DFT results

| Compound | Space group | System | expt. | Theory | Remark | Result |
|---|---|---|---|---|---|---|
| ZrNbRu2 | Fm-3m | - | - | MACE-MPA-0 (machine-learned potential) | - | mean atomic volume 16.9 Å³ per atom |
| Ti₆Ga₂C | #123 | [001] axis strained by +2%, remaining dimensions unchanged | - | GGA-PBEsol | without LO-TO splitting | top zone-centre optical mode 723 1/cm |
| RbBe₂F₅ | #5 | - | - | LDA | doubtful | mh* (harmonic average over directions) 4.734 m₀ |
| CaTa₂O₆ | #44 | - | - | r²SCAN | - | average electron effective mass 0.67 m₀ |
| GaAuBi₂ | #160 | pressurized to 6 GPa | - | GGA-PBEsol | - | calculated electronic band gap 0.00 eV |
| gamma′-Ni3Al | Pm-3m | +1% uniaxial strain along [001] | unstrained Ni3Al (cubic Cu3Au type (L1_2), Pm-3m): ordered moment = 0.075 μB (for Ni, magnetisation) | GGA-PBEsol | - | density of states N(E) averaged over approximately EF ± 0.2 eV 0.898 states/eV per atom; average vF 2.378 10⁵ m/s; spin polarization P close to the Fermi level -38.58 %; highest spin moment of any atom 0.257 Bohr magnetons; elastic strain energy 0.492 meV per atom; applied uniaxial stress (σ > 0 for tension) 1.444 GPa |
| BaSr₂CaS₄ | #65 | - | - | GGA-PBEsol | - | ΔHf -2.18 eV per atom |
| hcp Cd | - | - | - | LDA | doubtful: the k-mesh, or the interpolation on it, may be too coarse | density of states N(E) averaged over approximately EF ± 0.2 eV 0.205 states/eV per atom; average vF 14.40 10⁵ m/s |
| Pd₅AlGe | #123 | - | - | r²SCAN | - | density 9.809 g/cc; mean nearest-neighbour (NN) spacing 2.565 angstrom; lattice constant a 3.964 angstrom; cell length c 6.805 angstrom; Al-site bond length averaged over the 12 nearest neighbours 2.757 angstrom |
| W₃Cu | #223 | - | - | LDA | - | mean atomic volume 14.3 Å³ per atom |
| InGa₅As₅Sb | #156 | - | - | HISS | - | average electron effective mass 0.07 m₀ |
| ThOHBr | R-3m | - | - | HSE06+D3(BJ) | - | average electron effective mass 1.75 m₀ |
| In3Al2P4Sb | R3m | - | - | r²SCAN | - | calculated electronic band gap 0.80 eV |
| MoAuAl | I4mm | on the lattice of NbAuAl | - | HSE | - | density of states N(E) averaged over approximately EF ± 0.2 eV 0.464 states/eV per atom; average vF 4.035 10⁵ m/s |
| Si₂SnGe | #9 | uniaxial strain ε = -1% along [001] | - | r²SCAN | - | elastic strain energy 0.984 meV per atom; applied uniaxial stress (σ > 0 for tension) -1.315 GPa |
| SrPdTe | #187 | - | - | rev-vdW-DF2 | - | compression modulus 57 GPa |